First-principles data

[GGA-PBEsol] magnesium mercury sulfide (Mg₃HgS₄) (Cmmm, no. 65) (remark: without LO-TO splitting): highest zone-center phonon frequency = 322 cm-1
[r²SCAN] alpha-SrSiO₃, -1.6% biaxial strain in the (100) plane (remark: without LO-TO splitting): highest zone-center phonon frequency = 1163 cm-1
[GGA-PBEsol] AgAlC4P2N2 (Cmm2) (remark: without LO-TO splitting): highest zone-center phonon frequency = 2231 cm-1
[GGA-PBEsol] ScB₄N₅ (I4̄m2, no. 119), on the lattice of AlB4N5 (remark: without LO-TO splitting): highest zone-center phonon frequency = 1185 cm-1
[MACE-MPA-0 (machine-learned potential)] Ta₂CO (P4/mmm, no. 123), on the lattice of Zr2CO (remark: without LO-TO splitting): highest zone-center phonon frequency = 329 cm-1
[HSE] MoK₂OBr₅ (I4mm, no. 107) (remark: without LO-TO splitting): highest zone-center phonon frequency = 1019 cm-1
[HSEsol] intermetallic CaIn₃ (Pm3̄m, no. 221) (remark: without LO-TO splitting): highest zone-center phonon frequency = 191 cm-1
[r²SCAN] barium copper silver oxide (Ba₂Cu₃AgO₄) (C2/m, no. 12), at 3 GPa (remark: without LO-TO splitting): highest zone-center phonon frequency = 639 cm-1
[r²SCAN] MgSiO3 post-perovskite (Cmcm) (remark: without LO-TO splitting): highest zone-center phonon frequency = 828 cm-1; vs experiment: MgSiO3 (R-3): highest zone-centre phonon = 802 cm⁻¹ (powder, 293 K, Raman spectroscopy)
[GGA-PBEsol] intermetallic Ca₂CuGa (Fm3̄m, no. 225) (remark: without LO-TO splitting): highest zone-center phonon frequency = 204 cm-1
[GFN1-xTB (tight binding)] In₄GaP₄Bi (Imm2, no. 44) (remark: without LO-TO splitting): highest zone-center phonon frequency = 337 cm-1
[r²SCAN] magnesium zinc cadmium telluride (Mg₂ZnCdTe₄) (Pm, no. 6), -1.2% biaxial strain in the (001) plane (remark: without LO-TO splitting): highest zone-center phonon frequency = 269 cm-1